When CsGdZnO3 (Cmcm, No. 63) is calculated with r²SCAN, the maximum on-site magnetic moment is 6.86 μB, the saturation magnetization is 0.00 T and the ferromagnetic stabilization energy relative to the lowest competing magnetic order is -3 meV per magnetic atom.
We ran r²SCAN on spinel LiTi2O4 (Fd-3m) and found that its ΔEf is -3.10 eV/atom.
We ran r²SCAN on Cu3Au-type MnPt3 and found that its hyperbolic window width ΔE is 0.00 eV, its C* is 7, its L* is 79, its colour coordinate a* is 3, its CIELAB yellow-blue coordinate b* is -6 and its minimum principal-axis plasma energy ħω_p,min is 6.27 eV.
We ran r²SCAN+rVV10 on K2PdSe2 (Immm, No. 71) and found that its shear modulus μ is 18 GPa and its E is 45 GPa.
When CaPdF4 (I4/mcm, No. 140) is calculated with HSE06, the calculated electronic band gap is 3.44 eV.
We ran r²SCAN on the (21-32) surface of Zr5Sn3N (P63/mcm) and found that its work function is 3.64 eV.
We ran r²SCAN+rVV10 on Mg2NF (I41/amd) and found that its average volume per atom is 10.8 Å^3/atom. As measured, it has a volume of 11.00 Å³/atom (diffraction).
We ran r²SCAN+rVV10 on Th3Bi2As (P-3m1, No. 164) and found that its incompressibility is 86 GPa.
When CuZn2AlS4 (I-42m, No. 121) is calculated with r²SCAN, the magnetic moment is 0.00 μB/atom.
We ran Boltzmann equation in PET-MAD, on a structure that the potential relaxed and DFT didn't on Sc3AsTe3 (P21/m) (temperature: 300, grain: 20) (remark: without scattering by electrons) and found that its direction-averaged lattice thermal conductivity at 300 K from the phonon BTE with a machine-learning interatomic potential is 3.71 W/m·K, its largest principal value of the lattice thermal conductivity tensor at 300 K (machine learning interatomic potential, phonon BTE) is 5.17 W/m·K, its LTC in the most thermally resistive direction at 300 K from the phonon Boltzmann equation with MLIP force constants is 2.59 W/m·K, its lattice thermal conductivity anisotropy ratio κ_max/κ_min at 300 K (BTE, machine-learned potential) is 2.00, its isotropic average of κl at 300 K in the absence of isotopic disorder (MLFF-based Boltzmann transport calculation) is 3.78 W/m·K and its κph(300 K) along a from Boltzmann transport with a machine-learned force field is 2.67 W/m·K.
When CuCd2GaTe4 (I-42m, No. 121) is calculated with r²SCAN+rVV10, the calculated density is 5.88 g/cc, the decomposition energy (negative if stable) is 24 meV per atom and the cohesive energy per atom is 2.86 eV/atom.
When SrV2O5 (Pmmn, No. 59) is calculated with r²SCAN+U, the maximum zone-center phonon frequency without the nonanalytic correction is 946 cm-1.
When GdAlO3 perovskite (Pnma, No. 62) is calculated with r²SCAN, the ΔEf is -3.59 eV/atom. Experimentally, GdAlO3 (Pnma) has a formation enthalpy of -1785 kJ/mol (perovskite, 298 K).
When MgCd3S4 (P-43m, No. 215) is calculated with PBEsol, with HSE06's band energies, the share of electron resistivity from LA and TA phonon scattering (nearest 5%) is 5 %, the momentum relaxation time τm of electrons is 36 fs, the μe (best axis, full e–ph matrix elements) is 290 cm²/Vs, the magnitude of the Seebeck coefficient at an electron concentration of 10¹⁸ cm⁻³ in that model is 250 uV/K, the n-type density-of-states effective mass from HSE06 bands is 0.21 m0 and the percentage of hole resistivity due to acoustic phonon scattering (rounded to the nearest 5%) is 15 %.
We ran HSE06 on Hg4ZnS5 (R3m, No. 160) (temperature: 300) and found that its HSE06 lattice thermal conductivity κ_lat in the c direction at 300 K from the phonon Boltzmann equation is 0.87 W/m·K.
We ran rev-vdW-DF2 on Ge2Te3 (R-3m, No. 166) and found that its average volume per atom is 27.2 Å^3/atom.